Q: What does HSE12s give for a Co-on-B substitution in wurtzite boron monophosphide [P63mc] (on 1 of 24 sublattice sites)?
A: The calculated largest energy gap near the Fermi level is 1.258 eV and the calculated ε(lowest unoccupied) − ε(highest occupied) is 1.258 eV.
Measurements on undoped BP (F-43m) find a band gap of 2.0 eV (298 K).

Task: estimate the HSE06 result for a Pd-on-Mg substitution in chalcopyrite magnesium germanium diphosphide (on 1 of 8 sublattice sites).
Answer: calculated largest energy gap near the Fermi level 0.725 eV and calculated ε(lowest unoccupied) − ε(highest occupied) 0.696 eV
Experimentally, undoped MgGeP2 (sphalerite, F-43m) has a band gap of 2.0 eV.

Q: What does HSE06 give for neutral As on the Al site (site 2 of 5) in monoclinic Al5As4N [Cm] (50 atoms/cell)?
A: The calculated largest energy gap near the Fermi level is 0.652 eV.

Q: What does HSE06 give for a P-on-S substitution (next to 4 Cd) in monoclinic Cd3S2Te2Zn [Pm] (on 1 of 8 sublattice sites)?
A: The calculated largest energy gap near the Fermi level is 1.435 eV and the calculated ε(lowest unoccupied) − ε(highest occupied) is 0.000 eV.

Task: estimate the B3LYP result for Co substituting for Ag in NaAgO [Cmme] (1 in 8).
Answer: calculated largest energy gap near the Fermi level 2.065 eV, calculated ε(lowest unoccupied) − ε(highest occupied) 2.065 eV, total spin moment ms of the cell 2 μ_B and largest single-site spin moment (m_max) 1.876 μ_B

Task: estimate the MS-PBEl result for a neutral Se vacancy in a sheet of PdSeO3 (40-atom cell).
Answer: calculated largest energy gap near the Fermi level 0.494 eV and calculated ε(lowest unoccupied) − ε(highest occupied) 0.494 eV

Task: estimate the GW (G0W0@r²SCAN) result for a neutral O vacancy (next to 1 Mg, 2 Sn and 1 Zn) in Mg3ZnSn2O8 [Imm2] (28-atom cell).
Answer: calculated largest energy gap near the Fermi level 2.771 eV and calculated ε(lowest unoccupied) − ε(highest occupied) 2.771 eV

Q: What does HSE06 give for a Cu-on-Cd substitution in chalcopyrite cadmium germanium diarsenide (dopant: Cu, 25%)?
A: The calculated largest energy gap near the Fermi level is 0.500 eV and the calculated ε(lowest unoccupied) − ε(highest occupied) is 0.000 eV.
As measured, undoped CdGeAs2 (I-42d) has a band gap of 0.53 eV.

Q: What does PBEsol give for a Ga-on-Bi substitution in rhombohedral Ba2BiO6Ta [R-3] (on 1 of 4 sublattice sites)?
A: The calculated largest energy gap near the Fermi level is 1.995 eV and the calculated ε(lowest unoccupied) − ε(highest occupied) is 1.995 eV.
When Ba2BiO6Ta (R-3) is measured, the band gap is 3.2 eV (film, 40 nm, optical absorption).

Task: estimate the HSE06 result for Cu substituting for Al in zinc-blende AlAs [F-43m] (1 in 16).
Answer: calculated largest energy gap near the Fermi level 1.679 eV and calculated ε(lowest unoccupied) − ε(highest occupied) 0.000 eV
In the lab, undoped AlAs (zincblende, F-43m) shows a band gap of 2.15 eV (300 K, indirect, excitonic gap, photoluminescence).

Task: estimate the HSE06 result for a Cd-on-Zn substitution in orthorhombic AsSbSnZn [I212121] (on 1 of 10 sublattice sites) (remark: doubtful: the cell isn't fully relaxed).
Answer: calculated largest energy gap near the Fermi level 0.317 eV and calculated ε(lowest unoccupied) − ε(highest occupied) 0.317 eV

Task: estimate the r²SCAN result for rhombohedral Al7As3Sb4 [R3m].
Answer: calculated largest energy gap near the Fermi level 0.874 eV and calculated ε(lowest unoccupied) − ε(highest occupied) 0.874 eV